Calculated properties

Ta3Co2Rb3O12 in P-62m, No. 189 by PBE+U -> lattice constant a 9.596 Å, lattice constant c 3.948 Å
IrPd in R-3m, No. 166, biaxial ε∥ = -2.4%, (0001) plane by DFT-PBEsol -> lattice constant a 2.660 Å, lattice constant c 27.09 Å, density 17.93 g/cm³, mean distance to the nearest neighbour 2.660 Å, shortest distance from Pd to its first shell of neighbours 2.660 Å, longest distance from Pd to its first shell of neighbours 2.777 Å
Nb2Ta2TiN5 in C2/m, No. 12, biaxial ε∥ = +1%, (010) plane by DFT-PBEsol -> lattice constant a 9.862 Å, lattice constant b 4.299 Å, lattice constant c 6.942 Å, density 10.56 g/cm³, mean distance to the nearest neighbour 2.134 Å, shortest distance from Ti to its first shell of neighbours 2.128 Å
TiHfPb2O6 in Fm-3m, No. 225 by DFT-r2SCAN -> lattice constant a 8.052 Å, density 9.373 g/cm³, mean distance to the nearest neighbour 2.150 Å, shortest distance from Pb to its first shell of neighbours 2.847 Å, longest distance from Pb to its first shell of neighbours 2.847 Å
NiPtTi2Si4 in Pm, No. 6, biaxial ε∥ = +0.5%, (010) plane by DFT-PBE -> lattice constant a 5.950 Å, lattice constant b 2.934 Å, lattice constant c 6.672 Å, density 6.586 g/cm³, mean distance to the nearest neighbour 2.458 Å, shortest distance from Si to its first shell of neighbours 2.388 Å
24R-SiC, under 6 GPa pressure by DFT (LDA) -> lattice constant a 3.042 Å, lattice constant c 59.68 Å, density 3.341 g/cm³, mean distance to the nearest neighbour 1.863 Å, shortest distance from C to its first shell of neighbours 1.862 Å, longest distance from C to its first shell of neighbours 1.870 Å [experiment: SiC (21R (ccchcch stacking), R3m) at ambient pressure: a = 3.073, c = 52.78 Å (hexagonal axes); SiC (phase not stated) at ambient pressure: density 3.16 g/cm³ (ceramic, 293 K, sintered)]
Ga4InP4Sb in R3m, No. 160, ε_[0001] = +0.5%, uniaxial by DFT-PBEsol -> lattice constant a 3.999 Å, lattice constant c 49.42 Å, density 4.654 g/cm³, mean distance to the nearest neighbour 2.403 Å, shortest distance from In to its first shell of neighbours 2.499 Å, longest distance from In to its first shell of neighbours 2.548 Å
ordered Ga0.25Al0.75Sb in Pmm2, No. 25 by DFT-r2SCAN -> lattice constant a 4.505 Å, lattice constant b 6.001 Å, lattice constant c 8.372 Å, density 4.679 g/cm³, mean distance to the nearest neighbour 2.689 Å
Mo4S5SeTe2 in P3m1, No. 156, biaxial ε∥ = -1.5%, (0001) plane by rev-vdW-DF2 -> lattice constant a 3.224 Å, lattice constant c 25.84 Å, density 6.271 g/cm³, mean distance to the nearest neighbour 2.471 Å, shortest distance from Mo to its first shell of neighbours 2.401 Å, longest distance from Mo to its first shell of neighbours 2.710 Å
Nb2TaBaO6 in Cm, No. 8 by DFT (LDA) -> lattice constant a 7.305 Å, lattice constant b 11.79 Å, lattice constant c 2.944 Å, density 7.857 g/cm³, mean distance to the nearest neighbour 2.058 Å, β of the conventional cell 90.12 °
GaAl3As4 in P-4m2 by DFT-PBE -> lattice constant a 4.061 Å, lattice constant c 11.45 Å, density 3.960 g/cm³, mean distance to the nearest neighbour 2.483 Å
SmMn4Ge2 in Pnnm by DFT-PBE -> lattice constant a 6.872 Å, lattice constant b 7.871 Å, lattice constant c 4.007 Å
SiO2 in C2, +2% biaxial strain in the (001) plane by DFT-PBE -> lattice constant a 7.817 Å, lattice constant b 12.31 Å, lattice constant c 4.923 Å, density 1.855 g/cm³, mean distance to the nearest neighbour 1.633 Å, shortest distance from O to its first shell of neighbours 1.623 Å [experiment: unstrained SiO2 (amorphous, fused quartz fiber): density 2.2 g/cm³]
Cd2AsPTe6 in Cm, No. 8, ε_[010] = +0.75%, uniaxial by PBE+D3(BJ) -> lattice constant a 6.995 Å, lattice constant b 12.25 Å, lattice constant c 7.481 Å, density 5.950 g/cm³, mean distance to the nearest neighbour 2.595 Å, shortest distance from Te to its first shell of neighbours 2.453 Å
MnP-type NiSi in Pnma, -2% biaxial strain in the (010) plane by DFT-PBEsol -> lattice constant a 4.980 Å, lattice constant b 3.456 Å, lattice constant c 5.396 Å, density 6.206 g/cm³, mean distance to the nearest neighbour 2.257 Å, shortest distance from Ni to its first shell of neighbours 2.257 Å [experiment: NiSi (Pnma): a = 5.182, b = 3.334, c = 5.619 Å (powder X-ray diffraction, on the paper's own axes); unstrained NiSi (orthorhombic, Pnma): density 5.92 g/cm³ (theoretical density)]
B3NP2 in P3m1, No. 156, ε_[11-20] = -0.75%, uniaxial by DFT-PBE -> lattice constant a 3.017 Å, lattice constant c 15.03 Å, density 3.053 g/cm³, mean distance to the nearest neighbour 1.775 Å, shortest distance from P to its first shell of neighbours 1.875 Å, longest distance from P to its first shell of neighbours 1.977 Å